Relaxed structures from a DFT study of interstitial Ti in MgAl2O4 (Fd-3m)

They can include metastable forms and reference structures, such as a clean host or a free molecule. Learned potentials proposed many of the starting structures, and made any amorphous part.

A periodic cell (Al24Mg12O48Ti, net moment 2 μB), relaxed in DD-RSH-CAM with forces of up to 0.16 eV/Å left:
85
Lattice="-8.0847 -4.0424 4.0424 -4.0424 4.0424 8.0847 -4.0424 8.0847 -4.0424" pbc="T T T"
Al -4.01 6.078 -2.014
O -5.935 6.217 -1.984
O -4.198 6.162 -0.178
O -5.951 7.992 -0.182
O -10.021 3.967 -0.135
Al -6.061 6.06 -0.096
Al -2.038 2.068 -0.014
Al -8.088 4.074 -0.036
O -6.203 4.15 0.016
O -7.974 5.986 0.034
O -3.94 1.894 0.103
Mg -7.027 9.153 0.934
Mg -7.12 1.036 0.963
Mg -11.129 5.097 0.968
O -6.103 5.928 1.711
O -3.92 0.113 1.874
O -2.135 1.906 1.859
Al -6.072 4.077 1.93
O -7.983 4.221 1.851
Al -8.018 6.146 1.926
O -10.025 6.364 1.945
Al -10.107 0.043 2.02
Al -2.003 0.02 1.994
O -10.216 1.965 1.956
Al -4.059 2.035 1.972
O -8.204 8.112 2.036
O -8.198 -0.09 2.137
O -5.971 2.166 2.06
O -4.153 3.932 2.08
O -12.222 3.961 2.115
Mg -5.085 -0.98 3
Mg -9.111 3.108 3.047
Mg -5.314 6.955 3.131
O -7.481 6.42 3.649
Al -10.386 6.428 3.742
O -10.042 8.232 3.75
O -8.213 -1.863 3.924
O -10.01 -0.085 3.925
Al -6.103 2.07 3.926
O -4.163 2.148 3.857
O -5.952 3.935 3.859
Al -8.111 0.046 4.015
Al -4.062 4.043 3.976
Al -7.993 8.123 4.004
O -6.191 0.214 4.079
O -8.006 1.935 4.137
Al -12.146 4.001 4.074
O -12.079 5.983 4.139
O -6.073 8.341 4.215
O -7.898 9.987 4.204
O -10.317 3.881 4.353
Ti -8.543 5.344 4.766
Mg -11.154 1.06 5.008
Mg -11.145 9.135 5.062
Mg -6.313 4.35 5.724
O -7.976 0.167 5.918
Al -6.02 0.164 5.925
O -6.202 2.098 5.866
O -4.113 4.146 5.943
O -7.96 8.216 5.932
O -12.212 4.11 5.992
Al -8.167 2.017 6.061
Al -12.156 6.023 6.125
Al -14.159 8.065 6.073
Al -10.369 3.919 6.195
O -8.219 3.871 6.24
O -14.064 6.213 6.186
O -5.948 6.196 6.194
O -12.25 7.963 6.15
O -10.056 2.059 6.261
O -10.334 5.745 6.27
Mg -9.164 -0.96 7.023
Mg -9.111 7.04 7.026
Mg -4.976 2.878 7.19
O -8.242 2.112 7.991
O -12.284 6.246 8.005
Al -10.146 1.979 8.13
O -10.051 3.836 8.058
Al -8.147 4.021 8.104
O -6.182 4.158 8.072
Al -14.114 6.115 8.136
O -10.274 0.083 8.232
O -12.054 1.888 8.211
O -10.269 1.862 10.022
Al -12.146 2.061 10.109

A periodic cell (Al24Mg12O48Ti, charge -1, net moment 3 μB), relaxed in DD-RSH-CAM with forces of up to 0.18 eV/Å left:
85
Lattice="-8.0847 -4.0424 4.0424 -4.0424 4.0424 8.0847 -4.0424 8.0847 -4.0424" pbc="T T T"
Al -2.054 4.042 -1.985
Al -4.055 6.097 -2.015
O -5.937 6.182 -1.891
O -10.055 3.944 -0.093
O -6.172 4.119 -0.074
O -4.159 6.215 -0.107
O -5.967 7.974 -0.099
Al -8.144 4.038 -0.001
Al -6.053 6.074 -0.002
Al -2.004 2.044 0.054
O -7.95 5.916 0.094
O -3.84 2.009 0.3
Mg -11.171 5.084 1.001
Mg -7.138 9.11 0.998
Mg -7.207 1.11 1.138
Al -9.937 7.912 1.737
O -10.264 1.915 1.939
O -2.045 1.94 1.948
O -7.919 4.115 1.861
O -6.137 5.889 1.873
Al -2.023 0.031 2.03
O -3.876 0.24 2.006
Al -6.013 4.016 2.016
Al -8.022 5.988 2.027
O -8.282 -0.151 2.118
Al -3.95 2.094 2.087
O -5.895 2.168 2.115
O -12.256 3.942 2.136
O -4.127 3.993 2.125
O -9.909 6.085 2.095
O -8.083 7.829 2.107
Mg -4.947 -1.129 2.816
Mg -9.112 3.115 3.029
Mg -5.106 7.1 3.036
O -8.244 -1.936 3.897
O -7.923 1.756 3.943
O -4.078 2.204 3.89
O -5.908 3.934 3.902
O -8.204 6.163 3.929
O -9.959 7.944 3.932
O -9.995 -0.091 3.965
Al -8.039 -0.067 4.018
O -6.089 0.003 3.964
Al -5.981 1.974 4.011
Al -12.181 4.093 4.037
Al -4.053 4.089 4.03
Al -10.149 6.076 3.987
Al -8.077 8.061 4.009
O -12.094 5.99 4.124
O -10.322 4.247 4.176
O -6.22 8.209 4.184
O -7.995 9.992 4.164
Mg -11.109 1.079 5.057
Mg -7.142 4.982 5.075
Al -8.302 2.637 5.546
O -5.734 1.623 5.814
Mg -10.471 8.381 5.835
O -7.749 -0.142 5.865
O -3.994 4.162 5.925
O -10.427 6.215 5.911
O -12.134 4.264 5.959
Al -12.29 6.135 6.023
O -8.088 8.185 5.956
O -10.073 2.372 6.146
Al -10.3 4.252 6.199
O -14.134 6.225 6.171
O -6.036 6.19 6.202
O -12.344 8.011 6.191
O -8.544 4.654 6.463
Mg -5.111 3.022 7.029
Mg -9.078 -0.914 7.054
Mg -8.934 6.741 7.05
Ti -7.301 1.393 7.423
O -12.338 6.204 7.979
O -10.259 4.042 8.052
Al -14.213 6.092 8.096
O -10.246 0.209 8.172
O -12.091 1.935 8.193
Al -10.215 2.156 8.153
Al -8.135 4.177 8.196
O -6.185 4.192 8.231
O -8.461 2.421 8.478
O -10.383 1.904 10.049
Al -10.188 0.059 10.099
Al -12.224 2.014 10.102

A periodic cell (Al24Mg12O48Ti, charge -2, net moment 2 μB), relaxed in DD-RSH-CAM with forces of up to 0.14 eV/Å left:
85
Lattice="-8.0847 -4.0424 4.0424 -4.0424 4.0424 8.0847 -4.0424 8.0847 -4.0424" pbc="T T T"
Al -4.022 6.032 -2.061
Al -6.043 8.021 -2.075
Al -2.037 4.054 -2.012
O -5.902 6.097 -2.013
O -5.95 7.798 -0.253
O -4.12 6.111 -0.152
Al -6.005 5.973 -0.112
Al -1.992 2.025 -0.006
O -9.95 4.01 -0.025
Al -8.056 4.071 0.018
O -6.119 4.094 0.048
O -7.833 5.902 -0.047
O -3.894 1.913 0.112
Mg -6.377 9.306 0.794
Mg -11.231 4.997 0.978
Mg -7.055 1 1.06
O -6.048 5.86 1.784
Al -7.943 6.281 1.845
O -3.909 0.115 1.887
O -2.063 1.896 1.904
Al -5.992 4.082 1.925
O -7.946 4.248 1.874
O -10.202 1.935 1.972
Al -3.97 2.031 2.025
O -8.238 -0.117 2.104
O -5.915 2.241 2.053
O -12.265 3.838 2.115
O -4.064 3.916 2.124
O -7.152 7.997 2.101
O -10.703 5.862 2.516
Al -10.4 7.598 2.452
Mg -9.178 3.206 2.963
Mg -5.221 7.112 2.994
Mg -5.066 -0.987 3.118
O -6.273 0.401 3.782
O -5.928 4.026 3.811
Al -7.953 8.223 3.817
O -8.187 -1.877 3.89
O -9.996 -0.121 3.911
Al -6.301 2.215 3.866
O -3.994 2.158 3.919
O -8.274 6.226 3.878
Al -8.079 0.065 3.972
Al -12.168 3.951 4.034
Al -3.993 4.058 4.03
O -8.129 2.027 4.07
Al -10.123 5.922 4.196
O -10.85 7.554 4.152
O -7.846 10.122 4.191
O -10.3 4.094 4.277
O -6.097 8.259 4.272
O -12.553 5.7 4.395
Mg -7.087 5.063 5.016
Mg -11.067 1.019 5.054
Mg -11.211 9.096 5.098
Ti -4.768 0.727 5.344
O -6.27 2.285 5.685
O -7.988 0.188 5.85
O -7.973 8.201 5.895
Al -8.076 2.093 6.009
O -3.92 4.178 5.959
O -10.284 5.875 6.031
O -12.029 4.078 6.066
Al -14.14 8.129 6.143
O -9.982 2.125 6.218
Al -10.182 3.99 6.156
O -8.268 4.003 6.177
Al -12.169 6.067 6.162
O -5.967 6.163 6.166
O -12.271 7.98 6.266
O -14.037 6.299 6.355
Mg -9.056 7.044 7.013
Mg -8.909 -1.018 7.133
Mg -5.068 2.961 7.059
O -8.166 2.171 7.938
O -9.984 3.915 8.029
Al -10.088 2.014 8.107
Al -8.079 4.056 8.08
O -12.214 6.204 8.055
O -10.162 0.122 8.228
O -12.011 1.909 8.19
O -6.159 4.154 8.172
Al -14.098 6.133 8.183
O -10.209 1.93 10.007
Al -12.143 2.033 10.079

A periodic cell (Al24Mg12O48Ti, charge -3, net moment 3 μB), relaxed in DD-RSH-CAM with forces of up to 0.12 eV/Å left:
85
Lattice="-8.0847 -4.0424 4.0424 -4.0424 4.0424 8.0847 -4.0424 8.0847 -4.0424" pbc="T T T"
Al -6.04 8.018 -2.073
Al -4.004 6.044 -2.041
O -5.891 6.09 -2.017
O -5.948 7.79 -0.246
O -7.796 5.856 -0.088
Al -5.986 5.964 -0.124
O -4.105 6.116 -0.148
Al -1.987 2.014 -0.006
O -9.933 4.016 -0.024
Al -8.039 4.056 0.003
O -6.099 4.079 0.036
O -3.886 1.912 0.105
Mg -6.477 9.267 0.833
Mg -11.233 4.986 0.97
Mg -7.05 0.994 1.077
O -6.024 5.85 1.757
Al -7.942 6.297 1.792
O -3.898 0.115 1.87
O -2.061 1.893 1.9
Al -5.982 4.084 1.91
O -7.93 4.241 1.861
Al -10.115 0.017 2.038
O -10.179 1.943 1.994
Al -3.967 2.033 2.025
O -5.913 2.252 2.041
O -8.24 -0.126 2.104
O -12.268 3.85 2.129
O -4.056 3.925 2.111
O -7.145 7.934 2.162
Al -10.431 7.566 2.434
O -10.714 5.83 2.52
Mg -9.177 3.238 2.963
Mg -5.253 7.125 2.985
Mg -5.021 -0.956 3.171
O -6.303 0.423 3.749
O -5.93 4.045 3.796
Al -7.953 8.269 3.805
O -8.189 -1.879 3.89
O -9.991 -0.126 3.912
Al -6.304 2.231 3.857
O -4.034 2.191 3.891
O -8.292 6.203 3.913
Al -8.081 0.072 3.969
Al -12.185 3.96 4.042
Al -3.995 4.063 4.028
O -8.146 2.044 4.064
O -10.933 7.524 4.117
Al -10.114 5.924 4.194
O -7.801 10.169 4.248
O -10.311 4.096 4.287
O -6.086 8.279 4.291
O -12.607 5.682 4.408
Mg -7.085 5.051 5.026
Mg -11.056 1.022 5.051
Mg -11.19 9.084 5.077
Ti -4.835 0.72 5.36
O -6.304 2.324 5.669
O -8.019 0.183 5.842
O -7.951 8.212 5.927
Al -8.082 2.094 6.002
O -3.909 4.198 5.962
O -10.293 5.883 6.026
O -12.03 4.079 6.08
Al -14.133 8.129 6.143
O -9.984 2.133 6.222
Al -10.188 3.997 6.161
O -8.281 4.014 6.187
Al -12.184 6.057 6.153
O -5.963 6.163 6.167
O -12.266 7.968 6.25
O -14.029 6.291 6.363
Mg -5.018 2.9 7.031
Mg -9.043 7.035 7.004
Mg -8.913 -1.025 7.162
O -8.17 2.172 7.936
O -9.982 3.918 8.033
Al -10.089 2.019 8.117
Al -8.064 4.053 8.08
O -12.198 6.199 8.057
O -10.164 0.131 8.229
O -12.014 1.918 8.187
O -6.139 4.144 8.163
Al -14.077 6.14 8.196
O -10.191 1.942 10.013
Al -12.13 2.034 10.08

A periodic cell (Al24Mg12O48Ti, charge -3, net moment 1 μB), relaxed in DD-RSH-CAM with forces of up to 0.15 eV/Å left:
85
Lattice="-8.0847 -4.0424 4.0424 -4.0424 4.0424 8.0847 -4.0424 8.0847 -4.0424" pbc="T T T"
Al -6.033 8.012 -2.078
Al -2.044 4.049 -2.011
Al -3.996 6.038 -2.043
O -5.878 6.089 -2.018
O -5.94 7.78 -0.252
O -7.785 5.839 -0.112
Al -5.982 5.951 -0.125
O -4.102 6.111 -0.145
Al -1.986 2.007 -0.008
O -9.926 4.013 -0.02
Al -8.032 4.049 0.006
O -6.083 4.063 0.046
O -3.883 1.904 0.113
Mg -6.411 9.286 0.805
Mg -11.231 4.99 0.969
Mg -7.051 0.992 1.086
O -6.037 5.851 1.763
Al -7.95 6.312 1.769
O -3.899 0.111 1.878
O -2.057 1.887 1.904
Al -5.986 4.078 1.921
O -7.93 4.237 1.859
O -10.173 1.933 1.996
Al -3.964 2.025 2.037
O -8.253 -0.127 2.1
O -5.91 2.241 2.057
O -12.254 3.845 2.135
O -4.057 3.917 2.123
O -7.128 7.968 2.123
Al -10.427 7.622 2.426
O -10.745 5.881 2.509
Mg -9.18 3.24 2.961
Mg -5.251 7.119 2.986
Mg -5.032 -0.961 3.2
O -6.322 0.417 3.766
O -5.93 4.033 3.805
Al -7.963 8.277 3.782
O -8.192 -1.881 3.889
O -10.002 -0.131 3.911
Al -6.329 2.22 3.871
O -3.998 2.172 3.915
O -8.293 6.214 3.904
Al -8.099 0.069 3.971
Al -12.174 3.957 4.037
Al -3.991 4.055 4.035
O -8.164 2.045 4.062
O -10.919 7.561 4.121
Al -10.119 5.947 4.179
O -10.312 4.113 4.276
O -6.101 8.272 4.278
O -7.804 10.178 4.253
O -12.583 5.688 4.406
Mg -7.096 5.055 5.016
Mg -11.057 1.013 5.059
Mg -11.208 9.101 5.101
Ti -4.755 0.715 5.344
O -6.326 2.312 5.672
O -8.041 0.199 5.838
O -7.961 8.21 5.919
Al -8.097 2.099 6.003
O -3.912 4.191 5.961
O -10.296 5.889 6.02
O -12.031 4.078 6.079
Al -14.135 8.132 6.148
O -9.993 2.139 6.221
Al -10.188 4.004 6.159
O -8.288 4.018 6.184
Al -12.18 6.059 6.159
O -5.973 6.156 6.164
O -12.264 7.956 6.257
O -14.034 6.295 6.368
Mg -5.035 2.873 7.028
Mg -9.035 7.024 7.001
Mg -8.884 -1.022 7.154
O -8.176 2.173 7.94
O -9.988 3.924 8.035
Al -10.089 2.022 8.119
Al -8.071 4.049 8.084
O -12.202 6.193 8.059
O -10.158 0.13 8.232
O -12.011 1.914 8.19
O -6.145 4.136 8.163
Al -14.084 6.14 8.201
O -10.198 1.941 10.019
Al -12.14 2.029 10.083

A periodic cell (Al24Mg12O48Ti, charge -3, net moment 3 μB), relaxed in DD-RSH-CAM with forces of up to 0.19 eV/Å left:
85
Lattice="-8.0847 -4.0424 4.0424 -4.0424 4.0424 8.0847 -4.0424 8.0847 -4.0424" pbc="T T T"
Al -6.033 8.015 -2.077
Al -2.037 4.052 -2.005
Al -4.003 6.038 -2.042
O -5.886 6.088 -2.018
O -5.945 7.786 -0.25
O -7.794 5.851 -0.098
Al -5.984 5.959 -0.128
O -4.104 6.115 -0.147
Al -1.984 2.01 -0.007
O -9.935 4.012 -0.018
Al -8.04 4.051 0.007
O -6.096 4.074 0.038
O -3.883 1.908 0.106
Mg -6.469 9.27 0.829
Mg -11.227 4.998 0.971
Mg -7.049 0.991 1.079
O -6.027 5.847 1.755
Al -7.935 6.3 1.776
O -3.894 0.113 1.87
O -2.051 1.889 1.897
Al -5.979 4.081 1.912
O -7.932 4.236 1.86
O -10.18 1.939 1.992
Al -3.96 2.032 2.028
O -5.912 2.248 2.047
O -8.246 -0.125 2.101
O -12.258 3.845 2.125
O -4.054 3.924 2.11
O -7.148 7.94 2.149
Al -10.429 7.596 2.445
O -10.756 5.865 2.525
Mg -9.181 3.237 2.962
Mg -5.254 7.116 2.987
Mg -5.021 -0.958 3.17
O -6.309 0.418 3.748
O -5.931 4.038 3.797
Al -7.95 8.262 3.795
O -8.187 -1.878 3.887
O -9.992 -0.128 3.912
Al -6.318 2.228 3.86
O -4.008 2.191 3.889
O -8.298 6.21 3.919
Al -8.087 0.069 3.969
Al -12.183 3.961 4.038
Al -3.987 4.058 4.027
O -8.151 2.047 4.062
O -10.918 7.55 4.135
Al -10.117 5.937 4.194
O -7.81 10.156 4.245
O -10.313 4.107 4.28
O -6.09 8.269 4.291
O -12.603 5.682 4.416
Mg -7.089 5.054 5.021
Mg -11.053 1.021 5.052
Mg -11.206 9.098 5.096
Ti -4.827 0.727 5.341
O -6.308 2.326 5.672
O -8.021 0.195 5.841
O -7.956 8.21 5.935
Al -8.087 2.1 6.003
O -3.907 4.196 5.959
O -10.297 5.885 6.027
O -12.031 4.074 6.086
Al -14.134 8.127 6.146
O -9.985 2.136 6.221
Al -10.192 3.999 6.161
O -8.286 4.016 6.183
Al -12.187 6.054 6.16
O -5.965 6.157 6.168
O -12.269 7.963 6.258
O -14.035 6.291 6.37
Mg -5.017 2.898 7.027
Mg -9.042 7.028 7.005
Mg -8.89 -1.033 7.16
O -8.17 2.175 7.936
O -9.981 3.919 8.033
Al -10.087 2.019 8.116
Al -8.065 4.054 8.079
O -12.202 6.195 8.062
O -10.155 0.132 8.23
O -12.011 1.917 8.186
O -6.138 4.139 8.161
Al -14.083 6.137 8.199
O -10.192 1.94 10.015
Al -12.133 2.034 10.078

A periodic cell (Al24Mg12O48Ti, charge -1, net moment 1 μB), relaxed in DD-RSH-CAM with forces of up to 0.18 eV/Å left:
85
Lattice="-8.0847 -4.0424 4.0424 -4.0424 4.0424 8.0847 -4.0424 8.0847 -4.0424" pbc="T T T"
Al -2.053 4.046 -1.984
Al -4.054 6.103 -2.009
O -5.936 6.188 -1.883
O -10.052 3.947 -0.092
O -6.168 4.12 -0.068
O -4.158 6.222 -0.099
O -5.968 7.979 -0.096
Al -2.008 2.04 0.05
Al -8.141 4.04 0
Al -6.052 6.077 0
O -7.949 5.919 0.094
O -3.849 1.991 0.282
Mg -11.169 5.089 1.001
Mg -7.139 9.112 0.999
Mg -7.199 1.101 1.13
Al -9.938 7.914 1.745
O -10.26 1.917 1.946
O -2.052 1.946 1.943
O -7.919 4.115 1.861
O -6.135 5.892 1.877
Al -2.024 0.034 2.028
O -3.875 0.24 1.999
Al -6.016 4.013 2.008
Al -8.022 5.991 2.026
O -8.28 -0.148 2.12
Al -3.957 2.088 2.079
O -5.899 2.164 2.114
O -12.254 3.948 2.138
O -4.131 3.991 2.124
O -9.902 6.08 2.093
O -8.081 7.832 2.11
Mg -4.943 -1.137 2.798
Mg -9.103 3.116 3.047
Mg -5.103 7.103 3.035
O -8.249 -1.937 3.893
O -4.082 2.199 3.886
O -5.916 3.922 3.907
O -8.206 6.169 3.93
O -9.96 7.942 3.914
O -9.996 -0.093 3.965
Al -8.033 -0.065 4.024
O -6.085 -0.003 3.964
O -7.915 1.761 3.962
Al -5.981 1.958 4.012
Al -12.184 4.101 4.038
Al -4.059 4.083 4.033
Al -10.152 6.076 3.981
Al -8.072 8.064 4.008
O -12.097 5.998 4.127
O -10.331 4.254 4.179
O -6.215 8.213 4.185
O -7.989 9.991 4.168
Mg -11.108 1.081 5.059
Mg -7.138 4.996 5.054
Al -8.306 2.654 5.568
O -5.73 1.626 5.814
Mg -10.477 8.4 5.815
O -7.744 -0.154 5.866
O -4.002 4.154 5.927
O -10.419 6.215 5.91
O -12.139 4.276 5.965
Al -12.289 6.142 6.027
O -8.094 8.19 5.957
O -10.098 2.381 6.152
Al -10.306 4.253 6.185
O -14.135 6.225 6.176
O -6.041 6.192 6.197
O -12.343 8.013 6.192
O -8.529 4.6 6.42
Mg -9.079 -0.912 7.05
Mg -5.109 3.013 7.038
Mg -8.947 6.766 7.057
Ti -7.288 1.409 7.427
O -10.223 4.049 8.05
O -12.333 6.204 7.981
Al -10.21 2.146 8.146
Al -14.209 6.095 8.101
O -10.253 0.205 8.175
O -12.09 1.936 8.191
Al -8.139 4.15 8.178
O -6.186 4.189 8.23
O -8.462 2.394 8.526
Al -10.193 0.056 10.101
O -10.394 1.9 10.052
Al -12.228 2.011 10.1
